DFT results

Pt$_4$SiP (R$\bar{3}$m, No. 166) by PET-OMat-S (machine-learned potential) → volume 15.8 Å³/atom
WMoAl2 (Pmmm) by PET-OMAD-S (machine-learned potential) → volume 15.1 Å³/atom
Ge$_4$S$_2$SeTe (R3m, No. 160) by HSE06 (remark: doubtful: the cell's symmetry or starting geometry may have kept it from a lower structure) → calculated smallest direct gap 0.236 eV
titanium monosulfide (P$\bar{6}$m2, No. 187) by rVV10 → volume 15.3 Å³/atom; vs experiment: TiS (R-3m): volume = 14.86 Å³/atom (diffraction)
BaCrNiAs$_2$ (I$\bar{4}$m2, No. 119), 8 GPa by r2SCAN (remark: doubtful) → net moment 0.40 μB/atom
Au$_2$S$_2$IBr (P1, No. 1) by DSH → calculated band gap 1.06 eV
PbGe$_5$P$_6$ (Cm, No. 8) by r²SCAN+D3(BJ) (remark: without LO-TO splitting) → top optical phonon 382 cm-1
SrSn$_5$ (P6/mmm, No. 191) by LDA → energy of formation -0.34 eV/atom